Task: estimate the HSE (33% exact exchange) defect and phase energies with PBEsol corrections in mass action result for zinc-doped GaAs containing 50 mol% GaSb, with a dopant concentration of 10^17.5 cm⁻³, grown at 550 °C and anion share 0.3.
Answer: common logarithm of the solubility per cubic centimeter 19.77 and chemical potential excess over saturation -0.773 eV

Task: estimate the r²SCAN result for the hexagonal MoTiN2(10-13) surface (P6_3/mmc).
Answer: E_surf 1.28 J/m2

Q: What does r²SCAN give for TbNi3CuSn (R3m) (remark: 4f moments left out; the magnetic order is undecided)?
A: The net spin moment is 0.05 Bohr magnetons per atom.

Task: estimate the r²SCAN+U result for KVTeO6 (Ima2).
Answer: formation enthalpy -1.85 eV atom⁻¹

Task: estimate the RPBE harmonic vibrations result for Pt3Sn/Ru/Pt(111) under +1% strain at 150 °C.
Answer: C–O stretching frequency of atop CO 2050 cm^-1

Q: What does r²SCAN give for rhombohedral MoTaTiB6 (R3m)?
A: The net spin moment is 0.00 Bohr magnetons per atom.

Q: What does r²SCAN+rVV10 give for monoclinic SnThI6 (P2_1/m)?
A: The formation enthalpy is -1.08 eV atom⁻¹.

Task: estimate the r²SCAN+rVV10 result for orthorhombic Zr2CeSb (Cmcm).
Answer: ρ_calc 6.92 g cm⁻³, E_coh 5.47 eV atom⁻¹ and N(EF) 0.585 per eV per atom

Q: What does r²SCAN give for monoclinic Pt2LaBaSi2 (P2_1)?
A: The net spin moment is 0.00 Bohr magnetons per atom.

Q: What does GGA-PBE give for the hcp Lu(10-10) surface?
A: The work function φ is 3.45 eV.
Measurements on Lu (P63/mmc) find a work function of 3.3 eV (experimental value quoted from Michaelson's 1977 compilation).

Task: estimate the r²SCAN result for PbZnF6 (R-3).
Answer: (∂Eg/∂T)_V at T ≈ 300 K (fixed cell, r²SCAN phonons) -1.497 meV/K

Q: What does r²SCAN+rVV10 give for ullmannite-type PdSbS (P2_13)?
A: The ρ_calc is 7.20 g cm⁻³, the signed distance to the hull of all other phases (positive above) is -57 meV per atom, the E_coh is 3.90 eV atom⁻¹ and the N(EF) is 0.35 per eV per atom.

Q: What does r²SCAN give for orthorhombic Ni2NdAs2 (Pnma) (no spin)?
A: The formation enthalpy is -0.91 eV atom⁻¹.

Task: estimate the VASP (PBE) result for In4AsSb3/AlGa3Sb4 (anion first, ε = +0.6% in AlGa3Sb4) (remark: positive if it keeps its carrier in the second material).
Answer: valence band offset (VBO) -0.176 eV and conduction band offset (CBO) -0.528 eV

Q: What does r²SCAN give for the (10-2) surface of HfZr2 (C2/m)?
A: The E_surf is 1.91 J/m2.

Task: estimate the r²SCAN result for hexagonal TiCuN2 (P6_3/mmc).
Answer: formation enthalpy -0.54 eV atom⁻¹

Task: estimate the r²SCAN result for CsTaO3 (Pbcm).
Answer: electron self-trapping energy 0.73 eV, self-trapped electron level depth 2.15 eV and energy level below the CBM of an electron self-trapped on Ta 2.15 eV

Q: What does r²SCAN+rVV10 give for the (100) surface of PtS (P42/mmc)?
A: The E_surf is 1.33 J/m2.

Q: What does r²SCAN give for tetragonal Sn2AgY (P4/mmm)?
A: The ρ_calc is 7.68 g cm⁻³, the signed distance to the hull of all other phases (positive above) is 65 meV per atom, the E_coh is 3.81 eV atom⁻¹ and the N(EF) is 0.41 per eV per atom.

Task: estimate the r²SCAN result for trigonal TiLi2N2 (P-3m1).
Answer: formation enthalpy -1.23 eV atom⁻¹

Q: What does r²SCAN give for GdLuAl2O6 (Pmn21)?
A: The formation enthalpy is -3.59 eV atom⁻¹.

Task: estimate the HSE with spin-orbit coupling, exact exchange interpolated by composition result for −1.7%-strained GaInSb2.
Answer: valley offset ΔE from Γ to the lower of X and L 0.244 eV

Q: What does VASP (PBEsol with hybrid band edges) give for GaAs doped to 10^20.3 cm⁻³ with zinc, grown at 950 °C in 10^−1 bar of hydrogen with the anion chemical potential a fraction 0.6 of the way from the anion-poor to the anion-rich limit, and subsequently annealed at 475 °C (remark: in holes, at the solubility limit)?
A: The log₁₀(doping limit/cm⁻³) is 20.20.

Task: estimate the VASP (PBE-MBD) result for a system of composition CH2(CN)2.
Answer: lattice binding energy 74.7 kJ mol⁻¹, molar volume Vm 53.5 cm³/mol and mass density (ρ) 1.23 g cm⁻³